LDA+U gives V substituting for Hf in HfGeO4 (C2/c) (1 in 4) (remark: doubtful) a computed largest gap near EF of 1.587 eV.
HSEsol gives the point defect V(Zn)⁰ (site 4 of 5) in MgZn5O6 (Cm) (calculated in a cell of 24 atoms) a computed largest gap near EF of 1.670 eV, a computed E_gap (HOMO-LUMO) of 0.000 eV, a total magnetization of the cell of 2 μ_B and a maximum atom-resolved spin moment of 0.495 μ_B.
HSE06@PBE predicts that the point defect V(O)⁰ (site 2 of 3) in gallium oxide (P-1) (calculated in a cell of 30 atoms) has a computed largest gap near EF of 2.598 eV and a computed E_gap (HOMO-LUMO) of 2.598 eV. In the lab, undoped Ga2O3 (C2/m) shows a band gap of 4.9 eV (bulk).
HSE06@PBE predicts that a neutral Sn vacancy (next to 6 S) in Sn4S7Se (R3m) (24-atom cell) has a computed largest gap near EF of 1.212 eV and a computed E_gap (HOMO-LUMO) of 1.212 eV.
PBEsol predicts that the point defect V(O)⁰ (next to 2 Mg and 4 Zn) in MgZn3O4 (Pm-3m) (calculated in a cell of 32 atoms) has a computed largest gap near EF of 1.447 eV and a computed E_gap (HOMO-LUMO) of 1.447 eV. In the lab, Mg0.25Zn0.75O (alloy, wurtzite, P63mc) shows a band gap of 3.8 eV (film, 300 K, optical absorption).
PBE gives the point defect V(B)⁰ in boron phosphide (I-4m2) (+1.5% biaxial strain in the (001) plane, 32-atom supercell) (remark: doubtful: the moment doesn't fit the electron count, so bands are partly filled on this k-mesh) a computed largest gap near EF of 0.226 eV and a computed E_gap (HOMO-LUMO) of 0.000 eV. In experiments on undoped BP (sphalerite), the band gap is 2.1 eV (298 K, approximate).
LDA predicts that the point defect Si(Ge)⁰ in GeSi9 (R3m) (calculated in a cell of 40 atoms) has a computed largest gap near EF of 0.542 eV and a computed E_gap (HOMO-LUMO) of 0.542 eV.
PBEsol gives the point defect V(O)⁰ (site 1 of 3) in BaSr4O5 (Immm) (calculated in a cell of 30 atoms) (remark: doubtful: the moment doesn't fit the electron count, so bands are partly filled on this k-mesh) a computed largest gap near EF of 2.101 eV and a computed E_gap (HOMO-LUMO) of 0.000 eV.
PBE0 predicts that the point defect Al(In)⁰ in InAlSb2 (P-4m2) (calculated in a cell of 32 atoms) has a computed largest gap near EF of 2.201 eV and a computed E_gap (HOMO-LUMO) of 2.201 eV.
r2SCANh gives the point defect Ga(Sn) in SnGeSiN4 (Cc) (1 out of 4) (remark: doubtful: the moment doesn't fit the electron count, so bands are partly filled on this k-mesh) a computed largest gap near EF of 2.535 eV, a computed E_gap (HOMO-LUMO) of 0.000 eV, a total magnetization of the cell of 0.750 μ_B and a maximum atom-resolved spin moment of 0.148 μ_B.
r2SCAN+D3(BJ) gives antimony sulfoiodide (Pnma) a computed largest gap near EF of 1.834 eV and a computed E_gap (HOMO-LUMO) of 1.834 eV. In the lab, it shows an optical gap of 1.95 eV (paraelectric, 300 K, optical absorption edge).
B3LYP predicts that the point defect V(Al)⁰ in 2H-aluminum phosphide (calculated in a cell of 36 atoms) has a computed largest gap near EF of 1.738 eV, a total magnetization of the cell of 3 μ_B and a maximum atom-resolved spin moment of 0.274 μ_B. In the lab, undoped AlP (F-43m) shows a band gap of 2.5 eV.
PBEsol gives Sr substituting for K in KNbO3 (P4mm) (1 in 8) a computed largest gap near EF of 1.677 eV and a computed E_gap (HOMO-LUMO) of 0.000 eV.
r2SCANh predicts that MgCdSnSiO6 (R3) has a computed largest gap near EF of 3.923 eV and a computed E_gap (HOMO-LUMO) of 3.923 eV.
HSE06 gives PbGeSi14 (P-42m) a computed largest gap near EF of 0.613 eV and a computed E_gap (HOMO-LUMO) of 0.613 eV.
PBE+D3 gives the point defect S(Te)⁰ in Zn2STe (R3m) (calculated in a cell of 28 atoms) a computed largest gap near EF of 0.514 eV and a computed E_gap (HOMO-LUMO) of 0.514 eV. Experiment gives undoped ZnS0.5Te0.5 (alloy) a band gap of 2.36 eV.
HSE06@PBE predicts that Sn substituting for B in a sheet of BN (under +1.6% of biaxial strain in its plane, 1 in 16) has a computed largest gap near EF of 3.698 eV, a computed E_gap (HOMO-LUMO) of 1.502 eV, a total magnetization of the cell of 1 μ_B and a maximum atom-resolved spin moment of 0.192 μ_B.
PBEsol gives Sn3GeO8 (R-3) a computed largest gap near EF of 0.879 eV and a computed E_gap (HOMO-LUMO) of 0.879 eV.
B3LYP predicts that the point defect Vac(V)⁰ in vanadium(III) oxychloride (Pmmn) (+1.5% biaxial strain in the (001) plane, 24-atom supercell) has a computed largest gap near EF of 0.452 eV, a computed E_gap (HOMO-LUMO) of 0.000 eV, a total magnetization of the cell of 11 μ_B and a maximum atom-resolved spin moment of 1.619 μ_B. Measurements on VOCl (Pmmn) find an optical gap of 2.1 eV (roughly, at an unstated temperature, by optical absorption, on thin flakes).
PBEsol predicts that the point defect As(P) in BaCd2P2 (P-3m1) (1 out of 12) has a computed largest gap near EF of 0.684 eV and a computed E_gap (HOMO-LUMO) of 0.684 eV. When undoped BaCd2P2 (P-3m1) is measured, the band gap is 1.46 eV (powder, photoluminescence).
HSE06@PBE gives Ta2O5 (C2/m) a computed largest gap near EF of 5.014 eV and a computed E_gap (HOMO-LUMO) of 5.014 eV. Measurements on Ta2O5 (phase not stated) find a band gap of 4.2 eV (300 K).
HSE06@PBE predicts that the point defect V(Te)⁰ (site 1 of 3) in Zn2SeTe (P3m1) (calculated in a cell of 36 atoms) has a computed largest gap near EF of 1.181 eV and a computed E_gap (HOMO-LUMO) of 1.181 eV. When undoped ZnSe0.5Te0.5 (alloy, F-43m) is measured, the band gap is 2.12 eV.
vdW-DF-cx gives GeSi3O8 (Cmmm) a computed largest gap near EF of 3.411 eV and a computed E_gap (HOMO-LUMO) of 3.411 eV.
PBEsol+D3(BJ) gives the point defect As(S) (site 3 of 3) in Lu4S5O (C2) (dopant: As, 5%) a computed largest gap near EF of 1.183 eV and a computed E_gap (HOMO-LUMO) of 0.462 eV.
PBE+D3(BJ) gives WMo3S5Se3 (Cm) a computed largest gap near EF of 0.743 eV and a computed E_gap (HOMO-LUMO) of 0.743 eV.
mBJ gives a neutral Cd-on-Mg antisite in MgCd3Zn2O6 (P3m1) (48-atom cell) a computed largest gap near EF of 1.556 eV and a computed E_gap (HOMO-LUMO) of 1.556 eV.
HSE06 predicts that a neutral N vacancy (site 1 of 2) in beta-Si3N4 (P63/m) (42-atom cell) has a computed largest gap near EF of 3.122 eV, a computed E_gap (HOMO-LUMO) of 0.000 eV, a total magnetization of the cell of 1 μ_B and a maximum atom-resolved spin moment of 0.111 μ_B. Experiment gives undoped Si3N4 (amorphous) a band gap of 5.0 eV (298 K).
HSE06 gives lithium magnesium nitride (Pnma) a computed largest gap near EF of 3.480 eV and a computed E_gap (HOMO-LUMO) of 3.480 eV. As measured, LiMgN (alloy, Fm-3m) has a band gap of 3.2 eV (photoacoustic spectroscopy).
mBJ predicts that the point defect As(Ge) (next to 1 Ge and 3 Si) in GeSi2 (P-1) (1 out of 8) has a computed largest gap near EF of 0.772 eV and a computed E_gap (HOMO-LUMO) of 0.000 eV.
r2SCAN+rVV10 gives the point defect Ta(W) (site 1 of 3) in W2Se3Te (Cm) (1 out of 8) a computed largest gap near EF of 0.903 eV and a computed E_gap (HOMO-LUMO) of 0.000 eV.
r2SCAN0 gives α-quartz beryllium fluoride a computed largest gap near EF of 11.74 eV and a computed E_gap (HOMO-LUMO) of 11.74 eV.
HSEsol predicts that the point defect C(Si)⁰ in SnSi2C3 (Imm2) (calculated in a cell of 30 atoms) has a computed largest gap near EF of 1.738 eV and a computed E_gap (HOMO-LUMO) of 1.738 eV.